First-principles data

rVV10 run on TiSnS3Se (space group Pm) (remark: without LO-TO splitting) finished: highest phonon wavenumber at q = 0 (without LO–TO splitting) = 315 1/cm
EAM (force field) run on Fe7Al2 (space group P-3m1), (0001)-plane biaxial strain: +2.4% (remark: without LO-TO splitting) finished: highest phonon wavenumber at q = 0 (without LO–TO splitting) = 338 1/cm
DFT-PBEsol run on Mg2Cd3S4Se (space group R3m), (10-10)-plane biaxial strain: +0.75% (remark: without LO-TO splitting) finished: highest phonon wavenumber at q = 0 (without LO–TO splitting) = 364 1/cm
DFT-PBEsol run on Ba2N (space group P4/nmm), fixed Ba2O cell (remark: without LO-TO splitting) finished: highest phonon wavenumber at q = 0 (without LO–TO splitting) = 508 1/cm
DFT-PBEsol run on ordered Cs0.4Li0.6I (space group C2/m), under 8 GPa (remark: without LO-TO splitting) finished: highest phonon wavenumber at q = 0 (without LO–TO splitting) = 436 1/cm
MACE-MPA-0 (machine-learned potential) run on Cu2CdGeSeTe3 (space group Cm) (remark: without LO-TO splitting) finished: highest phonon wavenumber at q = 0 (without LO–TO splitting) = 210 1/cm
DFT-HSE06 run on Ni2C (space group Pnnm) (remark: without LO-TO splitting) finished: highest phonon wavenumber at q = 0 (without LO–TO splitting) = 670 1/cm
DFT-PBEsol run on KY2BiO6 (space group R3), under 8 GPa (remark: without LO-TO splitting) finished: highest phonon wavenumber at q = 0 (without LO–TO splitting) = 662 1/cm
SevenNet-l3i5 (machine-learned potential) run on ordered In0.4Ga0.6As (space group I-4m2), fixed In2Ga3Sb5 cell (remark: without LO-TO splitting) finished: highest phonon wavenumber at q = 0 (without LO–TO splitting) = 199 1/cm; vs expt.: unstrained In0.4Ga0.6As (alloy, F-43m): highest zone-centre phonon 260 cm⁻¹ (far-infrared reflectivity)
DFT-HSE06 run on VRuCu2 (space group P4/mmm) (remark: without LO-TO splitting) finished: highest phonon wavenumber at q = 0 (without LO–TO splitting) = 263 1/cm
SevenNet-0 (machine-learned potential) run on Ga2Al2PAs3 (space group R3m), fixed In2Al2PAs3 cell (remark: without LO-TO splitting) finished: highest phonon wavenumber at q = 0 (without LO–TO splitting) = 306 1/cm
Stillinger-Weber (force field) run on Hg4ZnSe2Te3 (space group Imm2), +3% shear, axes [001] and [010] (remark: without LO-TO splitting) finished: highest phonon wavenumber at q = 0 (without LO–TO splitting) = 288 1/cm
SevenNet-l3i5+D3(BJ) (machine-learned potential) run on CaCd2ZnTe4 (space group R3m) (remark: without LO-TO splitting) finished: highest phonon wavenumber at q = 0 (without LO–TO splitting) = 228 1/cm
r2SCAN+D3(BJ) run on SrHfO3 (space group C2/m) (remark: without LO-TO splitting) finished: highest phonon wavenumber at q = 0 (without LO–TO splitting) = 666 1/cm
DFT-r2SCAN run on Ti8PbGe3 (space group Imm2) (remark: without LO-TO splitting) finished: highest phonon wavenumber at q = 0 (without LO–TO splitting) = 310 1/cm
MACE-MPA-0 (machine-learned potential) run on K2BaSnI6 (space group R3), +0.8% uniaxial strain along [11-20] (remark: without LO-TO splitting) finished: highest phonon wavenumber at q = 0 (without LO–TO splitting) = 100 1/cm
SOGGA run on ZrNi2Cu3 (space group P6/mmm) (remark: without LO-TO splitting) finished: highest phonon wavenumber at q = 0 (without LO–TO splitting) = 374 1/cm
DFT-PBEsol run on CdZn3Hg2S5Se (space group Cm), (001)-plane biaxial strain: +3.6% (remark: without LO-TO splitting) finished: highest phonon wavenumber at q = 0 (without LO–TO splitting) = 302 1/cm
DFT-PBEsol run on ilmenite-type ZnSiO3 (space group R-3), -0.75% uniaxial strain along [1-100] (remark: without LO-TO splitting) finished: highest phonon wavenumber at q = 0 (without LO–TO splitting) = 773 1/cm
DFT-PBEsol run on NaCuF2 (space group P63/mmc) (remark: without LO-TO splitting) finished: highest phonon wavenumber at q = 0 (without LO–TO splitting) = 337 1/cm
GAM run on Li2MgZnAs2 (space group P-4m2) (remark: without LO-TO splitting) finished: highest phonon wavenumber at q = 0 (without LO–TO splitting) = 357 1/cm
MACE-MPA-0 (machine-learned potential) run on ordered Sn0.5Si0.5O2 (space group P2221) (remark: without LO-TO splitting) finished: highest phonon wavenumber at q = 0 (without LO–TO splitting) = 1001 1/cm
MACE-MPA-0 (machine-learned potential) run on Nb11Os (space group Immm), under 3 GPa (remark: without LO-TO splitting) finished: highest phonon wavenumber at q = 0 (without LO–TO splitting) = 238 1/cm
DFT-r2SCAN run on CuAu-ordered CuInS2 (space group P-4m2), +2% biaxial strain in the (100) plane (remark: without LO-TO splitting) finished: highest phonon wavenumber at q = 0 (without LO–TO splitting) = 296 1/cm; vs expt.: unstrained CuInS2 (I-42d): highest zone-centre phonon 328 cm⁻¹ (infrared spectroscopy)